First-principles data

With GGA-PBEsol, we obtain for Hf1 Mo1 N2 (P-6m2) a volume per atom of 10.5 Å³ per atom.
Calculations on the (11-20) surface of α-Ta2C (P-3m1) (4.6 Å film) with GGA-PBE yield a calculated band gap of 0.00 eV. Experiment gives bulk Ta2C (P-3m1) a band gap of 0 eV (a metal, no gap).
With GGA-PBE, we obtain for Ga1 In1 O3 (R-3) a formation enthalpy of -1.63 eV per atom.
With GGA-PBE, we obtain for a Be1 Cd1 Hg1 Te3(11-20) slab (P3m1) (film 8.9 angstroms in thickness) a mean distance to the closest neighbouring atom of 2.622 Å, a slab thickness d between the centres of the outermost atoms of 7.594 Å and a shortest nearest-neighbor distance of 2.400 Å.
With GGA-PBEsol, we obtain for a K(110) slab (Im-3m) (film 3.7 angstroms in thickness) a slab thickness d between the centres of the outermost atoms of 0.000 Å.
Calculations on O_i^0 in La1 Nb2 O8 Sc1 (I-4) (supercell of 24 atoms) with r²SCAN yield a calculated width of the largest electronic gap close to E_F of 2.322 eV and a calculated gap between the highest occupied and lowest unoccupied levels of 0.000 eV.
Calculations on N_i^0 in Hf1 N3 Zr2 (P-3m1) (relative to the pure elements, supercell of 24 atoms) with AM05 (remark: doubtful: it includes the strain energy of another functional's geometry) yield a formation energy E_f of 2.78 eV.
Calculations on a two-dimensional (2D) nanosheet of Pt3 S1 Se5 (P31m) (1-layer slab) with PBE+D3(BJ) yield a formation enthalpy of -0.24 eV per atom.
With rVV10, we obtain for a two-dimensional (2D) nanosheet of Br1 P1 Ti1 (P3m1) (2-layer) (remark: doubtful) a valence band maximum below the vacuum level of 5.27 eV.
With GGA-PBE, we obtain for V_S^0 (next to 4 Cd) in ordered Mg0.25Cd0.75S (Amm2) (relative to the pure elements, supercell of 32 atoms) a formation energy E_f of 2.61 eV.
Calculations on Co1 Ni1 O3 (R3c) with GGA-PBE yield a mass per unit volume of 6.165 g cm⁻³, a mean distance to the closest neighbouring atom of 1.902 Å, an a-axis lattice constant of 4.850 Å, a length of lattice vector c of 13.14 Å, an average distance from Ni to its 6 nearest neighbors of 1.951 Å and an average distance from Co to its 6 nearest neighbors of 1.926 Å.
With MEAM (force field), we obtain for the (111) surface of Co (Fm-3m) (6.1 Å film) a surface energy σ of 2.09 J/m2. Experimentally, Co (Fm-3m) has a mean surface energy of 2.282 J/m² (high temperature, near melting point).
Calculations on V_Ga^0 (site 2 of 3) in Al1 Ga5 Ru6 (Pmmm) (relative to the pure elements, supercell of 24 atoms) with PET-OMAD-S (machine-learned potential) yield a formation energy E_f of 3.43 eV.
With PBE+D3(BJ), we obtain for Hg_Ga in Al1 Ga1 In2 O6 (R3) (substituted fraction x = 1/4) a total spin moment m_s of the cell of 1 μ_B and a largest local spin magnetic moment μ_spin of 0.120 μ_B.
Calculations on Hf2 S6 Ti1 (C2/m) with DFT-LDA yield a calculated band gap of 0.19 eV.
Calculations on Se_Mo^0 (site 1 of 3) in ordered W0.25Mo0.75Se2 (Pmm2) (supercell of 24 atoms) with rev-vdW-DF2 (remark: doubtful: the moment doesn't fit the electron count, so bands are partly filled on this k-mesh) yield a total spin moment m_s of the cell of 0.619 μ_B and a largest local spin magnetic moment μ_spin of 0.197 μ_B.
With PBE+D3(BJ), we obtain for the (010) surface of InAlP2 (Cm) (6.0 Å film) a CBM depth below vacuum of 4.36 eV.
Calculations on ordered Al0.5Ga0.5F3 (P4/mmm) with HSE06@PBE yield a calculated width of the largest electronic gap close to E_F of 7.612 eV and a calculated gap between the highest occupied and lowest unoccupied levels of 7.612 eV.
With HSE06@PBE, we obtain for the (100) surface plane of stishovite (SiO2) (P4_2/mnm) (film 10.6 angstroms in thickness) a CBM depth below vacuum of 3.46 eV. Measurements on SiO2 (amorphous) find an electron affinity of 0.9 eV (298 K).
Calculations on Mo2 Nb1 Se8 W1 (Pmm2) with GFN1-xTB (tight binding) yield a K_0 of 49 GPa.
With GGA-PBE, we obtain for a thin film exposing the (001) face of Rh (thickness ≈ 12 Å, Pt substituted for the outermost Rh) a work function φ of 5.55 eV.
With GGA-PBE, we obtain for C_P in Mo1 P1 (P3m1) (substituted fraction x = 1/18) a substitution energy of 2.23 eV.
With GGA-PBE, we obtain for a neutral Nb vacancy in HfTaNbC3 (I4mm) (30-atom cell) a density of states N(E) averaged over approximately E_F ± 0.4 eV of 0.254 states/eV per atom.
Calculations on face-centered cubic Pb with GGA-PBEsol yield a direction-averaged ω_p of 9.431 eV and a directionally averaged resistivity–mean free path product of 8.029 10⁻¹⁶ Ω m². As measured, it has a plasma energy of 7.36 eV (Drude fit by eye to infrared optical constants).
Calculations on an ordered Si0.5Ge0.5(001) slab (C2/c) (9.6 Å slab, dangling bonds saturated with H) with PET-OMAD-S (machine-learned potential) yield a surface formation energy with respect to the bulk and H2 molecules of 0.250 J/m2.
Calculations on a zinc blende BSb(110) slab (film 3.7 angstroms in thickness) with RPBE yield a surface energy σ of 0.78 J/m2.
Calculations on v_Ti^0 in S4 Ti1 V1 (P-3m1) (biaxially strained by -2.4% in the (0001) plane, cell of 24 atoms) with r2SCAN+rVV10 yield a density of states N(E) averaged over approximately E_F ± 0.4 eV of 0.596 states/eV per atom.
Calculations on a La1 Lu1 O3(11-20) slab (P3m1) (film 3.8 angstroms in thickness) with PBE+D3 yield a surface energy σ of 1.14 J/m2.
Calculations on Ir_Re^0 (site 1 of 2) in Ir1 Re3 (I4/mmm) (Re-rich limit, 32-atom supercell) with MACE-MPA-0 (machine-learned potential) yield a formation energy E_f of 0.09 eV.
With PW91, we obtain for a Ge1 Te1(10-10) slab (P6_3/mmc) (film 7.4 angstroms in thickness) (remark: doubtful: it includes the strain energy of another functional's geometry) a surface energy σ of 0.16 J/m2.
With GGA-PBEsol, we obtain for a wurtzite MgO(10-10) slab (film 14.3 angstroms in thickness) a surface energy σ of 1.41 J/m2. In experiments on MgO (phase not stated), the surface energy is 1.2 J/m² (single crystal, 77 K, approximate mean effective surface energy to initiate cleavage, pre-cracked and tested at -196 C, double-cantilever beam cleavage).
With SevenNet-l3i5+D3(BJ) (machine-learned potential), we obtain for Cd1 Mg3 S3 Se3 Zn2 (P31m) a K_0 of 58 GPa.